Simulation summary

TlCl (Pm-3m) was studied in DFT-LDA (remark: without LO-TO splitting), where its highest Γ-point phonon frequency equals 64 cm-1. Experimentally, it has a zone-centre TO phonon of 63 cm⁻¹ (infrared reflectivity oscillator fit).
Within r2SCAN meta-GGA, CuRuCoNi (F-43m) is found to have a magnetization M of 1.09 μB per atom.
MoWO₆ (Cmcm, No. 63) (Cmcm-type order, 67% pairs of dissimilar atoms) was studied in DFT (PBEsol) (remark: doubtful: it includes the strain energy of another functional's geometry), where its configurational energy (Pmm2 ordering taken as zero) equals 1.474 meV/atom.
Al₂PAs (P2₁3, No. 198) was studied in DFT (PBEsol), where its CBM effective mass equals 0.09 mₑ.
MgAl2ZrO6 (R32) (at 3 GPa) was studied in HSE06@PBE, where its calculated lowest direct bandgap equals 5.651 eV.
Ti6AlSiC4 (P-6m2) (+2% biaxial strain in the (0001) plane) was studied in DFT (PBEsol) (remark: doubtful: the average over energy may be far from the value at the Fermi level itself, and can even change the other way), where its mean density of states in a window of roughly ±0.4 eV centred on EF equals 0.313 states/eV per atom.
Within optB86b-vdW, Hf₂CaBaO₆ (I4̄2m, No. 121) (at the lattice parameters of SrCaHf₂O₆) is found to have a hole eff. mass (directional harmonic avg.) of 1.257 mₑ.
SnHfZn₂O₆ (R3, No. 146) was studied in SevenNet-l3i5+D3(BJ) (machine-learned potential), where its formation energy from the elements equals -2.15 eV per atom.
rhombohedral double perovskite IrLaBa₂O₆ ((0001)-plane biaxial strain: +2.4%, cell clamped out of plane) was studied in revPBE, where its magnetization M equals 0.20 μB per atom.
Within DFT (PBE), WMo (Cmmm) is found to have a mean density of states in a window of roughly ±0.2 eV centred on EF of 0.536 states/eV per atom.
Within DFT (PBEsol), NbZrNO₃ (P2₁, No. 4) is found to have an aggregate shear-wave velocity VS of 4.126 km/s and a Debye temperature from elastic wave velocities of 613.7 K.
Within DFT-LDA, VNbTa₂Ti₂C₆ (Amm2, No. 38) (uniaxial strain ∥ [001]: -4.5%, transverse dimensions constant) is found to have a mean density of states in a window of roughly ±0.4 eV centred on EF of 0.381 states/eV per atom.
Within MACE-MPA-0+D3(BJ) (machine-learned potential), MgSiO₃ (magnesium metasilicate) (R32, No. 155) (remark: without LO-TO splitting) is found to have a highest Γ-point phonon frequency of 827 cm-1. In the lab, MgSiO3 (R-3) shows a highest zone-centre phonon of 802 cm⁻¹ (powder, 293 K, Raman spectroscopy).
alpha-germanium(IV) nitride (+2% [0001] uniaxial strain) was studied in optB88-vdW, where its calculated lowest direct bandgap equals 2.081 eV.
K2PbZnAs2 (P-6m2) was studied in DFT-LDA (remark: doubtful), where its mean density of states in a window of roughly ±0.2 eV centred on EF equals 0.364 states/eV per atom.
perovskite barium zirconium sulfide (Pnma, No. 62) ((010)-plane biaxial strain: +3%, cell clamped out of plane) was studied in DFT (PBE), where its CBM effective mass equals 0.31 mₑ.